Computed values

Q: What does DFT (PBEsol) give for CdPbAs2 (Aem2)?
A: The volume is 29.6 Å³/atom.

Task: estimate the r2SCAN meta-GGA result for Au2CuInSn4 (Pmn21) (at 0.5 GPa).
Answer: volume 23.4 Å³/atom

Task: estimate the PBE+D3(BJ) result for TiMoSe₄ (P6̄m2) (-1% [0001] uniaxial strain).
Answer: volume 20.1 Å³/atom

Task: estimate the rev-vdW-DF2 result for rhombohedral graphite (C) (input structure: variant 1 in space group R3̄m).
Answer: volume 8.7 Å³/atom
As measured, it has a volume of 8.74 Å³/atom (diffraction).

Q: What does DFT (PBEsol) give for CaMg2Bi2 (P-3m1) (+1.5% uniaxial strain along [0001])?
A: The volume is 29.7 Å³/atom.
Experimentally, unstrained CaMg2Bi2 (P-3m1) has a volume of 29.76 Å³/atom (diffraction).

Q: What does DFT (PBE) give for Pr₂Mn₉Co₃P₇ (Pm)?
A: The volume is 13.0 Å³/atom.

Q: What does DFT (PBEsol) give for CuSO4 (Pmn21)?
A: The volume is 11.0 Å³/atom.
Experimentally, CuSO4 (Pnma) has a volume of 11.27 Å³/atom (100 K, diffraction).

Q: What does r2SCAN+D3(BJ) give for zinc-blende GaSb?
A: The volume is 28.4 Å³/atom.

Q: What does rev-vdW-DF2 give for Sn4Ta4C5Ge3 (P3m1)?
A: The volume is 18.4 Å³/atom.

Task: estimate the PBE+D3(BJ) result for MoSSe (P6̄m2) ((0001) in-plane biaxial strain of +2%).
Answer: volume 19.1 Å³/atom

Q: What does DFT (PBEsol) give for w-AlN?
A: The volume is 10.5 Å³/atom.
As measured, AlN (P63mc) has a volume of 10.43 Å³/atom (diffraction).

Q: What does revPBE give for YScN₂ (C2/m)?
A: The volume is 13.4 Å³/atom.

Task: estimate the SCAN result for RuSi2 (Fm-3m).
Answer: volume 14.8 Å³/atom

Task: estimate the PET-OMat-S (machine-learned potential) result for ordered Mg₀.₅Hg₀.₂₅Zn₀.₂₅S (Cm).
Answer: volume 23.3 Å³/atom

Q: What does MACE-MPA-0 (machine-learned potential) give for PbMn₅SeTe₅ (P3m1)?
A: The volume is 33.7 Å³/atom.

Task: estimate the PET-OMAD-S (machine-learned potential) result for HfZrO4 (P21) (+0.8% biaxial strain in the (100) plane).
Answer: volume 11.6 Å³/atom

Q: What does DFT (PBEsol) give for CuTaS3 (Pnma)?
A: The volume is 19.0 Å³/atom.
Experimentally, it has a volume of 19.80 Å³/atom (diffraction).

Q: What does SevenNet-l3i5 (machine-learned potential) give for La2CH (R-3m)?
A: The volume is 20.0 Å³/atom.

Task: estimate the DFT (PBE) result for ordered Hf₀.₅Ti₀.₅Si₂ (Amm2) (-1.5% [001] uniaxial strain).
Answer: volume 15.3 Å³/atom

Q: What does DFT-LDA give for Ga₃P₂As (Imm2)?
A: The volume is 20.4 Å³/atom.

Task: estimate the MACE-MPA-0 (machine-learned potential) result for Nb₂O₅ (I4/mmm).
Answer: volume 19.4 Å³/atom
In experiments on Nb2O5 (C2/c), the volume is 11.91 Å³/atom (diffraction).

Task: estimate the PBE+D4 result for ordered Cd₀.₅Zn₀.₅S₀.₅Se₀.₅ (P3m1) ((0001) in-plane biaxial strain of +2.4%).
Answer: volume 24.9 Å³/atom

Task: estimate the r2SCAN meta-GGA result for ordered Sn₀.₂₅Si₀.₂₅Ge₀.₅ (P3m1) ((0001) in-plane biaxial strain of +3%).
Answer: volume 26.3 Å³/atom

Q: What does PBE+D3(BJ) give for Mo₃ReS₆Se₂ (P3m1)?
A: The volume is 17.7 Å³/atom.

Q: What does Stillinger-Weber (force field) give for ordered HgS₀.₅Te₀.₅ (P4̄m2) (+1% [001] uniaxial strain)?
A: The volume is 29.1 Å³/atom.

Task: estimate the r2SCAN meta-GGA result for B1 CdTe.
Answer: volume 28.1 Å³/atom
Experiment gives CdTe (F-43m) a volume of 34.01 Å³/atom (diffraction).

Q: What does DFT-LDA give for Ag₃IBr₂ (P3̄m1)?
A: The volume is 23.6 Å³/atom.

Task: estimate the DFT (PBEsol) result for HfVTiN₃ (P3m1).
Answer: volume 9.7 Å³/atom

Task: estimate the PET-MAD-S 1.6 (machine-learned potential) result for AlTaO4 (Pbcn) (-0.5% biaxial strain in the (010) plane).
Answer: volume 10.0 Å³/atom
As measured, unstrained AlTaO4 (Pbcn) has a volume of 10.06 Å³/atom (diffraction).

Q: What does SevenNet-l3i5 (machine-learned potential) give for Bi₄PO₄Cl (C2/m)?
A: The volume is 19.5 Å³/atom.

Q: What does DFT (PBE) give for Zr₃N₄ (I4̄3d)?
A: The volume is 16.1 Å³/atom.

Q: What does PET-OMat-S (machine-learned potential) give for MgMnO2 (P3m1) (remark: not the ground state)?
A: The volume is 13.3 Å³/atom.